First-principles data

DFT-HSE06 gives orthorhombic In₂GeO [Fdd2] a computed band-gap energy of 0.00 eV.

DFT (LDA) predicts that the tetragonal GeTe (001) surface [P4/m] (9.9 Å film) has an electron affinity χ of 4.51 eV. Experiment gives GeTe (R3m) an electron affinity of 4.2 eV (2e+20 carriers per cm³, from Al-Al2O3-GeTe junction, tunnelling).

DFT-r2SCAN gives the rhombohedral CsClF₆ (112̄0) surface [R3̄] (11.8 Å film) an ionization potential (IP) of 8.07 eV.

MS2 predicts that Mg2Ga [P63/mmc] has a ΔE_f of -0.06 eV/atom. As measured, Mg2Ga (P-62c) has a formation enthalpy of -35.1 kJ/mol, or -0.12126 eV/atom (referred to solid Mg and solid Ga).

WC gives the tetragonal LaCoSb₂ (100) surface [P4/nmm] (4.3 Å film) an ionization potential (IP) of 4.13 eV.

BEEF-vdW gives NaSr2Ta3O9 [P-3m1] a N(E) within ~0.4 eV of E_F of 0.196 states/eV per atom.

DFT-r2SCAN gives a neutral Se-on-S antisite (site 2 of 3) in Mo2S3Se [Pmc21] (24-atom cell, from the pure elements) (remark: doubtful: it includes the strain energy of another functional's geometry) a formation enthalpy of 0.46 eV.

DFT-r2SCAN predicts that a neutral carbon-site vacancy (site 1 of 2) in monoclinic Zr₆AlC₄ [P2₁/m] (44-atom cell, from the pure elements) has a formation enthalpy of 2.54 eV.

PET-OMat-S (machine-learned potential) gives tetragonal TiNi₄Cu₃ [I4/mmm] a VRH shear modulus G of 66.95 GPa, a Young's modulus (Voigt–Reuss–Hill average) of 177.8 GPa, a C11 of 237.6 GPa, a C12 of 130.0 GPa, a C13 of 152.4 GPa and a C33 of 202.8 GPa.

DFT-r2SCAN gives the (100) surface of Fe2Pd8Al [C2/m] (13.2 Å film) a total magnetic moment per atom of 0.77 Bohr magnetons per atom.

DFT-r2SCAN predicts that monoclinic SrIrRh₂In₄ [C2/m] has a volume of 21.5 Å³/atom.

SOGGA gives a substitutional zinc impurity at the tin site (site 1 of 2) in orthorhombic AuAg₁₂Sn₃ [Amm2] (1 in 6) (remark: doubtful: it includes the strain energy of another functional's geometry) a substitutional energy of 0.23 eV.

DFT-PBEsol gives a (001) film of Ni8Ga2Sb (about 11 Å thick (on the ordered crystal's own axes), with Co for the outermost Ni) a N(E) within ~0.2 eV of E_F of 0.928 states/eV per atom, an electron spin polarization in an energy window around E_F of -33.86 % and a maximum local spin moment of 1.643 μ_B.

optB86b-vdW predicts that the orthorhombic PdAg₃ (100) surface [Pmmn] (11.6 Å film) has a N(E) within ~0.2 eV of E_F of 0.281 states/eV per atom.

optPBE-vdW gives the orthorhombic ScSbTe (010) surface [Pnma] (8.1 Å film) a work function φ of 4.81 eV.

vdW-DF3-opt2 gives HgGa2S2Se2 [C2] a bulk modulus of 40 GPa.

DD-RSH-CAM gives ferroelectric LiTaO₃ [R3c] a computed largest energy gap near the Fermi level of 6.649 eV and a computed energy of the lowest unoccupied state relative to the highest occupied state of 6.649 eV. In experiments on it, the band gap is 4.8 eV (powder, UV-vis diffuse reflectance).

DFT-r2SCAN gives the orthorhombic Mg₃S₂Se (010) surface [Immm] (13.2 Å film) a surface energy of 0.45 J/m^2.

HISS predicts that GaAl4As2Sb3 [I-4m2] has a computed band-gap energy of 1.84 eV.

DFT-r2SCAN predicts that trigonal CsAgSnCl₆ [P312] has a volume of 34.6 Å³/atom.

DFT-r2SCAN predicts that trigonal BaSrNiF₆ [P3m1] has a bulk modulus of 85 GPa.

DFT-HSE06 predicts that the tetragonal Au₄Ag₃Al (110) surface [P4/mmm] (8.4 Å film) has a N(E) within ~0.2 eV of E_F of 0.242 states/eV per atom.

DFT-PBEsol predicts that monoclinic HfZrV₂C₃N [P2/m] has a maximum zone-centre vibrational frequency of the computational cell of 696.1 cm^-1.

DFT (LDA) gives a neutral carbon antisite on the nitrogen site in rhombohedral Sc₈CN₃S₃ [R3̄m] (60-atom cell, from the pure elements) (remark: doubtful: it includes the strain energy of another functional's geometry) a formation enthalpy of 2.99 eV.